First-principles data

[LDA] rutile VO2: volume = 9.3 Å³/atom [observed: volume 9.77 Å³/atom (diffraction)]
[Stillinger-Weber (force field)] Hg4Se3S (P-43m, #215): volume = 27.4 Å³/atom
[PET-OMat-S (machine-learned potential)] Cu7AgCd4 (Amm2, #38): volume = 15.4 Å³/atom
[PBE] Li2CrO3 (C2/c, #15): volume = 10.2 Å³/atom
[PBEsol] InGaSb2 (P3m1, #156): volume = 31.4 Å³/atom
[PET-MAD-S 1.6 (machine-learned potential)] PbPd2As2 (P4/nmm, #129): volume = 19.9 Å³/atom
[SevenNet-l3i5 (machine-learned potential)] ilmenite MgTiO3: volume = 10.5 Å³/atom [observed: volume 10.25 Å³/atom (diffraction)]
[PBEsol] Y3TlZnP4 (P-43m): volume = 29.0 Å³/atom
[MACE-MPA-0+D3(BJ) (machine-learned potential)] cubic LaAlO3 (Pm-3m, #221): volume = 10.9 Å³/atom [observed: volume 11.11 Å³/atom (diffraction)]
[rev-vdW-DF2] CoSb2Te4 (R-3m, #166): volume = 27.5 Å³/atom
[PBEsol] InGaPAs (R3m): volume = 24.0 Å³/atom
[PBE] vacancy-ordered double perovskite Cs2TeCl6 (Fm-3m, #225): volume = 34.7 Å³/atom [observed: volume 31.69 Å³/atom (diffraction)]